Compound; Space group; System; Functional; Remark; Volume [Å³/atom]; measured
RbKLiAs; No. 11; -; MACE-MPA-0 (machine-learned potential); -; 32.7; -
2H-Si0.5Ge0.5; -; ε_biax = -2.4% in the (0001) plane; Tersoff (force field); -; 20.5; -
ordered Ta0.5Nb0.5CoSi0.75Ge0.25; No. 121; -; PBEsol; -; 14.6; -
NaLaLiInCl6; No. 146; -; PBEsol; -; 27.5; -
ordered Ga0.6Al0.4As0.8Sb0.2; No. 160; -; GFN1-xTB (tight binding); -; 24.0; -
V4InSiC2; No. 187; -; r²SCAN; -; 12.2; -
W8NbMo; No. 2; ε_biax = -4.5% in the (001) plane; HSE12s+SOC; -; 15.1; -
ordered AuBr0.5I0.5; No. 101; -; r²SCAN+D3(BJ); -; 29.9; -
CaCdZn2Te4; P-4m2; -; PBEsol; -; 32.8; -
VSTe; P-6m2; -; LDA; doubtful; 19.3; -
ordered Mg0.5Cd0.5Se0.5Te0.5; No. 160; -; r²SCAN; -; 30.8; -
ScBi2S4Br; No. 12; -; HSE06; -; 25.7; -
CaIn2SnO6; No. 146; ε_biax = +0.75% in the (10-10) plane; MACE-MPA-0 (machine-learned potential); -; 13.6; -
Mg2AuGaSe4; No. 121; 8 GPa; PBEsol; -; 22.4; -
alpha-BiFeO3; -; -; TM; -; 12.2; volume 12.48 Å³/atom (diffraction)
Pt3Se4Te2; No. 156; uniaxially strained by +1.6% along [11-20]; HSE06+D3(BJ); -; 20.3; -